Calculations on Sr2CaPbBr8 in P2/m with r2SCAN shifted to the HSE06 gap with spin–orbit coupling yield a refractive index at long wavelengths of 1.86, an electronic permittivity of 3.47, a refractive index at 589 nm of 1.92, a birefringence at long wavelengths of 0.058, a birefringence at 589 nm of 0.067 and a Abbe number of 19. Calculations on RhCaLiF6 in P-31c with r2SCAN yield a field gradient Vzz (Li) of -0.024 ×10²¹ V/m², a field gradient's asymmetry (Li) of 0.00, a quadrupole coupling size (Li) of 0.023 MHz, a highest NQR line (Li) of 0.012 MHz, a field gradient Vzz (Ca) of -1.25 ×10²¹ V/m² and a field gradient's asymmetry (Ca) of 0.00. With r2SCAN shifted to the HSE06 gap, we obtain for PdBaP2O7 in Pnma a refractive index at 589 nm (along a) of 1.80, a refractive index at 589 nm (along b) of 1.74 and a refractive index at 589 nm (along c) of 1.82. With HSE06, we obtain for RuK3Rb2O6 in C2/m a sizes of the largest moments within atomic spheres (Ru) of 0.48 μB and a sizes of the largest moments within atomic spheres (O) of 0.15 μB. With r2SCAN+U, we obtain for Pu3Br3Cl4 in I-43d an electrons per atom (filled shells, Pu 6d) of 1.2, an electrons per atom (filled shells, Pu 5f) of 5.7, a band centre from the Fermi level (filled shells, Pu 5f) of -1.03 eV, an electrons per atom (filled shells, Br 4p) of 5.3, a band centre from the Fermi level (filled shells, Br 4p) of -4.72 eV and an electrons per atom (filled shells, Cl 3p) of 5.3. With r2SCAN+rVV10 shifted to the HSE06 gap, we obtain for C2H6ClNO4S2 in P2_1/c a refractive index at 589 nm (at 6° from c) of 1.60, a refractive index at 589 nm (along b) of 1.66 and a refractive index at 589 nm (nearly perpendicular to the bc plane) of 1.75. Calculations on Sr5Ag4In in P4/mmm with r2SCAN yield a colour CIELAB (L*) of 73, a colour CIELAB (a*) of 1, a colour CIELAB (b*) of -6 and a colour CIELAB (C*) of 6. Calculations on ZrCrAgS4 in P2/m with r2SCAN shifted to the HSE06 gap yield a refractive index at 589 nm (at 19° from c) of 3.55, a refractive index at 589 nm (at 18° from a) of 3.68 and a refractive index at 589 nm (along b) of 3.85. Calculations on BiGaSr2P in P2_1/m with r2SCAN+rVV10 yield a volume of 30.9 Å³/atom. Calculations on MoNbTa2 in P4/mmm with r2SCAN (remark: metallic, and in good metals electrons carry most of the heat) yield a bulk over shear modulus of 4.51, a longitudinal sound speed of 4.52 km/s, a transverse sound speed of 1.87 km/s, a mean sound speed of 2.12 km/s, a Debye temperature of 244 K and a minimum lattice thermal conductivity of 0.69 W/(m K). Calculations on LaIrCd in Cmcm with r2SCAN yield a states at Fermi level with spin-orbit coupling of 0.49 per eV per atom. Calculations on Nb2TmK3O8 in P-3m1 with r2SCAN (remark: 4f levels left out) yield an energy above hull of 25 meV/atom and a density of 4.15 g/cm³. With r2SCAN, we obtain for VTaP4 in Cm a reflectance (450 nm) of 47 %, a reflectance (550 nm) of 47 %, a reflectance (633 nm) of 48 % and a reflectance (650 nm) of 48 %. Calculations on Au3In2Ga in Cmcm with r2SCAN yield an elastic constant (C11) of 96.4 GPa, an elastic constant (C12) of 78.4 GPa, an elastic constant (C13) of 67.3 GPa, an elastic constant (C22) of 110 GPa, an elastic constant (C23) of 91.4 GPa and an elastic constant (C33) of 134 GPa. Calculations on Mg5YLa4 in P4/mmm with r2SCAN yield a hydrostatic bulk modulus of 34.9 GPa. With r2SCAN, we obtain for KNi2S2 in I4/mmm a field gradient Vzz (K) of -1.04 ×10²¹ V/m², a field gradient's asymmetry (K) of 0.00, a quadrupole coupling size (K) of 1.52 MHz, a highest NQR line (K) of 0.759 MHz, a field gradient Vzz (Ni) of -2.81 ×10²¹ V/m² and a field gradient's asymmetry (Ni) of 0.00. With r2SCAN+rVV10, we obtain for AlCu2Ba2 in R-3m (remark: elastically unstable) a density of 4.67 g/cm³. With r2SCAN, we obtain for AlGa2Pd5 in Pbam a states at the Fermi level of 0.36 per eV per atom. Calculations on lutetium trichloride in R-3 with r2SCAN+rVV10 yield an electron density of states mass of 6.1 m_e, an effective density of conduction states at 300 K of 3.8e+20 per cm³, a distance to the next conduction band of 0.05 eV, a hole mass of 1.7 m_e, a hole density of states mass of 2.5 m_e and an effective density of valence states at 300 K of 9.9e+19 per cm³. Calculations on V3Rb2Cl8 in C2/m with r2SCAN+U+rVV10 yield a magnetisation of 0.099 T. Calculations on W3HfCs2O12 in C2 with HSE06 yield a calculated band gap of 4.41 eV. In experiments on CsHf0.5W1.5O6 (alloy, Fd-3m), the band gap is 3.5 eV (diffuse reflectance). With r2SCAN, we obtain for HfAgKF6 in P312 a volume of 18.4 Å³/atom. With r2SCAN, we obtain for SrMn2Ge2 in I4/mmm a largest spin moment within a sphere of 3.80 μB. Calculations on VY3B7 in Cmcm with r2SCAN yield a plasma frequency of 2.34 eV, a rms Fermi velocity of 3.03 ×10⁵ m/s, a resistivity times mean free path of 29.2 ×10⁻¹⁶ Ω m², a lowest plasma frequency of 1.75 eV, a highest plasma frequency of 3.00 eV and a resistivity times mean free path along best axis of 18.7 ×10⁻¹⁶ Ω m². Calculations on K2Na4Fe2O5 in P42/mnm with r2SCAN+U yield an electrons per atom (filled shells, K 3p) of 6.0, a band centre from the valence band top (filled shells, K 3p) of -14.01 eV, an electrons per atom (filled shells, Fe 3d) of 6.1, a band centre from the valence band top (filled shells, Fe 3d) of -3.21 eV, an electrons per atom (filled shells, O 2p) of 5.3 and a band centre from the valence band top (filled shells, O 2p) of -2.14 eV. Calculations on HfMnRu2 in P4/mmm with r2SCAN yield a magnetic moment of 0.85 μB/atom. Calculations on mercury diiodide in Cmc2_1 with r2SCAN+rVV10 shifted to the HSE06 gap yield a refractive index at 589 nm (along a) of 2.16, a refractive index at 589 nm (along b) of 2.57 and a refractive index at 589 nm (along c) of 2.61. As measured, HgI2 (red tetragonal, P42/nmc) has a refractive index of 2.748 (at 589 nm, in the basal plane) and a refractive index of 2.455 (along c). With r2SCAN, we obtain for Y2MgRh3Ge4 in P-4m2 a plasma frequency of 4.28 eV, a rms Fermi velocity of 5.02 ×10⁵ m/s, a resistivity times mean free path of 14.4 ×10⁻¹⁶ Ω m², a lowest plasma frequency of 2.53 eV, a highest plasma frequency of 4.93 eV and a resistivity times mean free path along best axis of 11.1 ×10⁻¹⁶ Ω m². Calculations on Bi3ZnPd12 in P4/mmm with r2SCAN yield a volume of 16.6 Å³/atom. With r2SCAN, we obtain for Ga2AgRhSc4 in R-3m a permittivity at 633 nm (ε1) of 2.3 and a permittivity at 633 nm (ε2) of 12. Calculations on Al2BaSi2 in Pnma with r2SCAN yield a shear modulus of 40.9 GPa, a Young's modulus of 101 GPa, a Poisson ratio of 0.23, a density of 3.51 g/cm³, a hydrostatic bulk modulus of 61.7 GPa and a universal anisotropy index of 0.14. Calculations on Al3Mn4Y2C3 in C2/c with r2SCAN yield a field gradient Vzz (Y) of -2.66 ×10²¹ V/m² and a field gradient's asymmetry (Y) of 0.53.